- Hf2S2Se4Sn [#156]: r2SCAN+D3(BJ) average volume per atom 24.5 A^3/atom
- In2Ga3P3Se3 [Pmm2]: HISS average volume per atom 24.0 A^3/atom
- AlN2Sc [#160]: LDA average volume per atom 12.0 A^3/atom
- Mo3W [#129]: EAM (force field) average volume per atom 15.8 A^3/atom
- Hf3N2Zr [#38]: mBEEF average volume per atom 15.2 A^3/atom
- CsGeI6Sb [#149], under an applied pressure of 4 GPa: HSE06 average volume per atom 39.8 A^3/atom
- PScTa [#129]: MACE-MPA-0 (machine-learned potential) average volume per atom 17.4 A^3/atom
- Cu5NiPt2 [#139], (100) biaxial strain, ε = +1%: PBEsol average volume per atom 12.3 A^3/atom
- RhSn2 [#140], (110) biaxial strain, ε = +1%: MACE-MPA-0 (machine-learned potential) average volume per atom 20.4 A^3/atom [expt.: unstrained RhSn2 (I4/mcm): volume = 19.37 Å³/atom (diffraction)]
- Br6Cs2NaSb [#225]: LDA average volume per atom 33.5 A^3/atom
- L10 MnPd: PET-OMat-S (machine-learned potential) (remark: doubtful: it relaxed to a cell whose proportions differ from the given one's by over 8%) average volume per atom 15.2 A^3/atom [expt.: volume = 14.84 Å³/atom (diffraction)]
- GePtO4 [P2/m]: PBEsol average volume per atom 10.1 A^3/atom
- C2Ge2Si3 [#160]: r2SCAN+SOC average volume per atom 15.0 A^3/atom
- LiSi [P3m1]: rev-vdW-DF2 average volume per atom 17.6 A^3/atom [expt.: LiSi (I41/a): volume = 15.70 Å³/atom (293 K, diffraction)]
- Hf4Al2CN [P-3m1]: MS-PBEl average volume per atom 16.0 A^3/atom
- AgAu [#129]: r²SCAN average volume per atom 17.4 A^3/atom